DFT results

Sr2OsH6 [Fm-3m]
functional: r2SCAN meta-GGA
volume: 12.3 Å³ per atom

β-gallium oxide [C2/m]
functional: derived from DFT (r²SCAN)
band gap of the r2SCAN run from which G0W0 starts: 3.01 eV

spinel cobalt ferrite
functional: r²SCAN+U
volume: 10.8 Å³ per atom

Sc2OS2 [C2/m]
functional: r2SCAN meta-GGA
formation energy: -2.72 eV per atom

HoMnSn2 [Pbam]
functional: r2SCAN meta-GGA
remark: 4f moments left out; the magnetic order is undecided
magnetic moment: 0.93 μB per atom

Fe3ZnB2 (001) [C2/m]
functional: r2SCAN meta-GGA
surface energy: 1.75 J/m²

SrZn(CO3)2 [R-3]
functional: r²SCAN+rVV10
shear modulus: 33 GPa
Young's modulus: 89 GPa

MgBeTe2 [I-42d]
functional: G₀W₀@r²SCAN, before the exciton
calculated band gap by G0W0, before the exciton: 3.58 eV

ZrTi3N4 [R-3m]
functional: linear response in r²SCAN
electron-phonon coupling λ in r2SCAN: 0.78

Tl3OCl (10-10) [P63/mmc]
functional: r²SCAN+rVV10
surface energy: 0.22 J/m²

Mn2VGe [Fm-3m]
functional: r2SCAN meta-GGA
density: 6.95 g/cm³
energy above competing phases: 1 meV/atom
cohesive energy: 3.99 eV/atom
states at Fermi level: 0.24 per eV per atom

VB2O4 [Pbcn]
functional: r²SCAN+U
formation energy: -2.44 eV per atom

Ta2Be [I4/mcm]
functional: r²SCAN+DMFT at 600 K with a fixed double counting
magnetic ions' share of the states at the poorer edge of the gap by DMFT, taken as 0 if there is no gap or a wide band sets it: 0.00 %

CsTb2Ag3Se5 [Cmcm]
functional: r²SCAN+rVV10
remark: 4f moments left out
magnetic moment: 0.00 μB per atom

TaCo2B2 [I4/mmm]
functional: r2SCAN meta-GGA
bulk modulus: 316 GPa

Li2B2Se5 [C2/c]
functional: HSE06+D3
volume: 17.3 Å³ per atom
observed: volume 18.25 Å³/atom (diffraction)

CuAu-I-type MnPd (211)
functional: r2SCAN meta-GGA
work function: 4.21 eV

Mg3WN4 [Pmn21], gap: G0W0, wavelength: 589, thickness: 500
functional: G₀W₀@r²SCAN
calculated band gap by G0W0 to which the spectrum is moved: 5.26 eV

SrCa2N2 [P-3m1]
functional: HSE06 hybrid DFT
calculated band gap: 2.68 eV

AsS2 (010) [P21]
functional: r²SCAN+rVV10
surface energy: 0.21 J/m²

Sc2FeSi2 (20-1) [C2/m]
functional: r2SCAN meta-GGA
work function: 3.12 eV

Ti3Rh2In3 [P-62m]
functional: r2SCAN meta-GGA
formation energy: -0.56 eV per atom

Co3Al3Si4 [Im-3m]
functional: r2SCAN meta-GGA
volume: 13.0 Å³ per atom

ilmenite-type calcium stannate
functional: r2SCAN meta-GGA
mean voltage with Li down to 1.5 V: 1.78 V
capacity for Li down to 1.5 V: 86 mAh/g
change of volume with Li down to 1.5 V: 6 %
share of the capacity that fully reducing Sn could supply: 100 %

yttrium sulfide [R-3c]
functional: r2SCAN meta-GGA
bulk modulus: 76 GPa

Li2Ni3RhO8 [C2/m]
functional: r²SCAN+U
magnetic moment: 0.00 μB per atom

KAl2(PO4)2F·4H2O [Pba2]
functional: DD-r²SCANH
calculated band gap: 9.77 eV

orthorhombic erbium nickelate (11-3)
functional: r2SCAN meta-GGA
work function: 5.95 eV

Sc3FeGe3 [C2/m]
functional: r2SCAN meta-GGA
largest atomic moment: 2.27 μB
magnetisation: 0.00 T
size of the spin polarisation at Fermi level: 0.00 %
lead of parallel spins over the best other order: -44 meV per magnetic atom

B2 ZrRu
functional: r2SCAN meta-GGA
shear modulus: 89 GPa
Young's modulus: 231 GPa

Hg3Te2Cl2 [I213]
functional: G₀W₀@HSE06
least direct gap by G0W0 from HSE06: 3.38 eV
excess of the least direct gap over the band gap by G0W0 from HSE06: 0.00 eV
observed: smallest direct gap 2.82 eV (295 K, absorption edge)

Sc4TiNi5 [P4/mmm]
functional: r2SCAN meta-GGA
magnetic moment: 0.00 μB per atom